## alpha-CsCl
DFT-PBEsol results
electronic permittivity: 2.98
lab value: electronic permittivity = 2.6 (CsCl type, infrared reflectivity oscillator fit)

## hcp Sc (space group P6_3/mmc)
BEEF-vdW results
net moment: 0.48 μB/atom

## rhombohedral Cs4PbBr6, lattice parameters and atomic positions from r2SCAN+rVV10
r²SCAN0 results
theoretical band gap: 5.66 eV
lab value: optical gap = 3.6 eV (powder, 295 K, diffuse reflectance)

## triclinic TlSbS2
DFT-r2SCAN results
lattice constant a: 6.245 Å
lattice constant b: 6.450 Å
lattice constant c: 11.872 Å
cell angle α: 101.13 degrees
cell angle β: 97.42 degrees
cell angle γ: 104.02 degrees
lab value: a = 6.123, b = 6.293, c = 11.838 Å (on the paper's own axes)

## PtAs2 (space group Pa-3)
r²SCAN+D4 results
elastic constant C33: 341 GPa
elastic constant C44: 82.3 GPa
elastic constant C66: 82.3 GPa

## rock-salt AgBr (space group Fm-3m)
r²SCAN+D4 results
energy of formation: -0.44 eV/atom
lab value: formation enthalpy = -99.5 kJ/mol (298 K)

## intermetallic Ni2NbSn (space group Fm-3m)
vdW-DF3-opt2 results
longitudinal speed of sound: 4.98 km/s
transverse speed of sound: 2.01 km/s
Debye temperature: 265 K
lab value: Debye temperature = 208 K (calorimetric, low-temperature specific heat)

## monoclinic Nd2Ti2O7 (space group P2_1)
r²SCAN+D3 results
volume: 12.3 Å³/atom
lab value: volume = 12.25 Å³/atom (diffraction)

## Sr3Cu2Sc2O5S2 (space group I4/mmm)
DFT-r2SCAN results
theoretical band gap: 2.26 eV
lab value: band gap = 3.14 eV (undoped)

## L10 TiRh
r²SCAN+D4 results
energy of formation: -0.78 eV/atom
lab value: TiRh (phase not stated): formation enthalpy = -143 kJ/mol (calorimetry at 1400 K, high-temperature mixing calorimetry)

## indium niobium oxide InNbO4 (space group P2/c)
HSE06+D3 results
theoretical band gap: 4.96 eV

## intermetallic CePt (space group Cmcm)
revPBE results
energy of formation: -1.09 eV/atom
lab value: formation enthalpy = -207.6 kJ/mol, or -1.076 eV/atom (298 K, high temperature calorimetry)

## hexagonal La2O2S (space group P-3m1)
rev-vdW-DF2 results
energy of formation: -3.32 eV/atom
lab value: formation enthalpy = -1724 kJ/mol (powder, average of compiled experimental values)

## Tl2O (space group R-3m)
DFT-HSE06 results
theoretical least direct gap: 1.36 eV

## cobalt antimonide CoSb3 (space group Im-3)
BEEF-vdW results
volume: 24.2 Å³/atom
lab value: volume = 23.69 Å³/atom (diffraction)

## rock-salt GdN
vdW-DF2 results
spin moment of Gd: 6.84 μB
lab value: GdN (Fm-3m): ordered moment = 7 μB (film, 79.4 nm, for Gd, SQUID saturation magnetisation)